Formula  Symmetry  Case  Theory  Remark  Result  measured
Zr2S2SeTe  P3m1  -  LDA  doubtful: it includes the strain energy of another functional's geometry  ΔHf -1.40 eV/atom  -
monoclinic ordered NiGe₀.₂₅Si₀.₇₅  Pm  [001], [100] shear strain component = +3.6%  r2SCAN  -  calculated energy band gap 0.00 eV  -
trigonal RuSc₅N₆  P3̄m1  -  r2SCAN  -  density of states within about 0.4 eV of the Fermi energy 0.262 states/eV per atom  -
hexagonal MgS  P6₃mc  -  PBE  -  cell volume per atom 23.1 A^3/atom  MgS (Fm-3m): volume = 17.61 Å³/atom (diffraction)
Pb2ZrHfO6  I4mm  -  PBEsol  -  conduction-band effective mass 0.32 m_0  -
tetragonal ordered Sn₀.₂₅Ge₀.₆₂₅Si₀.₁₂₅  I4̄2m  biaxially strained by -1% in the (001) plane  LDA  -  cell volume per atom 23.8 A^3/atom  -
orthorhombic ordered Zr₀.₂Ti₀.₈N  Immm  biaxially strained by +1% in the (001) plane  r2SCAN  -  maximum first-shell N–neighbour separation r_max 2.229 Å; strain perpendicular to the (001) plane -0.610 %  -
hexagonal InS  P6₃/mmc  -  PBE+D3(BJ)  -  volumetric mass density 4.640 g/cc; average nearest-neighbour interatomic distance 2.531 Å; a 3.876 Å; c-axis lattice parameter 16.16 Å; average S-site bond length (3 nearest neighbors) 2.531 Å  InS (Pnnm): density = 5.18 g/cm³
orthorhombic ordered Sn₀.₅Ge₀.₅  Pmna  biaxially strained by -0.5% in the (001) plane  PET-OMAD-S (machine-learned potential)  -  elastic strain energy 0.293 meV atom⁻¹; mean in-plane stress σ∥ (positive = tensile) -0.328 GPa  -
B3 ZnO  -  biaxially strained by +3% in the (111) plane  rigid-ion Morse (force field)  -  cell volume per atom 12.0 A^3/atom  unstrained ZnO (P63mc): volume = 11.80 Å³/atom (diffraction)
monoclinic CrCsP₂Se₇  C2  +1% strain applied along the [100] axis  PBE  -  net spin moment 0.27 μB per atom  -
InGa2Sb3  P3m1  -  r2SCAN  -  elastic constant C44 25.78 GPa; Poisson's ratio νH in the Hill approximation 0.259; Vickers hardness predicted by an empirical model 4.250 GPa; isotropic aggregate VP 3.939 km s⁻¹; shear sound speed (polycrystalline) 2.247 km s⁻¹; elastic-constant Debye temperature TD 237.3 K  -
tetragonal Te₂MoO₉  P4/mmm  -  CHGNet 0.3.0 (machine-learned potential)  without LO-TO splitting  highest Γ-point phonon frequency 807 cm⁻¹  -
tetragonal TiPbO₂S  P4/mmm  -  PBEsol  -  cell volume per atom 15.1 A^3/atom  -
L10 AgAu  -  -  PBE  without LO-TO splitting  highest Γ-point phonon frequency 146 cm⁻¹  -
GeSSe  -  isolated sheet, biaxial in-plane strain ε = +2%  LAK  -  calculated direct gap Eg,dir 1.190 eV  -
trigonal ordered W₀.₅Mo₀.₅Al₅  P312  -  PBE  -  density of states within about 0.4 eV of the Fermi energy 0.183 states/eV per atom  -
Ta3VO10  Pm  +1.6% biaxial strain in the (001) plane, other dimensions held  PBEsol  -  average nearest-neighbour interatomic distance 1.855 Å; shortest bond length from Ta to its first coordination sphere 1.849 Å; maximum first-shell Ta–neighbour separation r_max 2.240 Å  -
Sr2TiNbO6  P4/mmm  -  PBEsol  -  cell volume per atom 12.4 A^3/atom  -
B3NP2  P3m1  -  PBE  -  ΔHf -0.23 eV/atom  -
orthorhombic Ti₂NbHfO₈  Pmmm  under 4 GPa pressure  r2SCAN  -  cell volume per atom 11.1 A^3/atom  -
monoclinic ZnMgSiO₄  C2/m  -1% strain applied along the [010] axis  GLLB-SC  doubtful  mh* (harmonic average over directions) 3.624 m_0  -
hexagonal AlCuPd₂  P6̄m2  under 4 GPa pressure  LDA  -  density of states within about 0.2 eV of the Fermi energy 0.474 states/eV per atom  -
Mn3S4  Fd-3m  -  PBEsol  not the ground state  calculated energy band gap 0.00 eV  -